Q: What does r²SCAN give for strontium aluminate (P2_1, No. 4) (-0.5% biaxial strain parallel to (100))?
A: The theoretical band gap is 4.9 eV.
In experiments on unstrained SrAl2O4 (P21), the optical gap is 6.5 eV (onset of fundamental absorption in VUV spectra).

Q: What does r²SCAN+SOC give for In3AuAl3Ge2 (P-62m, No. 189) (+2.4% biaxial strain parallel to (10-10))?
A: The theoretical band gap is 0.0 eV.